{"compound": "YCuTe2", "space_group": "P3m1", "method": "DFT-PBEsol", "V/N [Å3/atom]": 27}
{"compound": "beta′-AgZn", "space_group": "No. 221", "method": "SevenNet-0 (machine-learned potential)", "stiffness matrix element C11 [GPa]": 83.58, "stiffness matrix element C12 [GPa]": 89.99, "stiffness matrix element C44 [GPa]": 18.91, "experiment": "C11 101.9 GPa (ultrasonic pulse-echo data of Matsuo 1980), C44 54.8 GPa (ultrasonic pulse-echo data of Matsuo 1980)"}